First-principles data

We ran DFT (r2SCAN) on Ni$_{2}$Cl$_{3}$Br (C2/m) ((001)-plane biaxial strain: +3%) (remark: doubtful) and found that its mean electron mass is 1.53 electron masses. We ran PET-OMAD-S (machine-learned potential) on BIBO (BiB$_{3}$O$_{6}$) (under uniaxial strain of -0.8% in the [001] direction) and found that its volume is 12 Å³ per atom. In experiments on unstrained BiB3O6 (C2), the volume is 11.13 Å³/atom (diffraction). When VMn$_{2}$Hf (Fm$\bar{3}$m) is calculated with DFT (r2SCAN) (remark: doubtful), the elastic constant C12 is 55.28 GPa, the elastic constant C44 is 38.64 GPa, the largest spin moment on one atom is 3.054 μB, the Poisson's ratio (Hill average) is 0.302, the longitudinal speed of sound in a polycrystal is 3.614 km/s and the transverse speed of sound in a polycrystal is 1.925 km/s. We ran SevenNet-l3i5 (machine-learned potential) on Pb$_{2}$ZrNbO$_{6}$ (P4mm) and found that its volume is 15 Å³ per atom. We ran DFT (PBEsol) on GaAl (Cm) and found that its lattice constant a is 9.560 Å, its lattice constant b is 2.970 Å, its lattice constant c is 7.879 Å, its density is 4.739 g/cm³, its mean distance to the nearest neighbour is 2.843 Å and its β of the conventional cell is 114.7 °. We ran DFT (PBE) on Zn$_{2}$NBr (Pnma) ((100)-plane biaxial strain: +1.2%) and found that its longest distance from N to its first shell of neighbours is 1.952 Å and its strain normal to the (100) plane is -0.911 %. We ran PET-OMat-S (machine-learned potential) on CsW$_{3}$O$_{9}$ (P6/mmm) (external pressure of 5 GPa) and found that its volume is 14 Å³ per atom. We ran PET-OMAD-S (machine-learned potential) on Zr2Rh (I4/mcm) and found that its volume is 19 Å³ per atom. We ran SevenNet-0 (machine-learned potential) on Pr$_{2}$CN$_{2}$O$_{2}$ (P$\bar{3}$m1) (under uniaxial strain of +0.75% in the [11$\bar{2}$0] direction) and found that its volume is 16 Å³ per atom. We ran DFT (PBEsol) on Ga2Al3As5 (I-4m2) and found that its calculated smallest direct gap is 0.907 eV. We ran DFT (PBE) on HfSi$_{2}$C$_{2}$Sn (Imm2) and found that its density of states within about 0.2 eV of the Fermi level is 0.193 states/eV per atom. We ran DFT (r2SCAN) on CsScNb$_{2}$O$_{7}$ (P4/mmm) and found that its energy of formation is -2.9 eV per atom.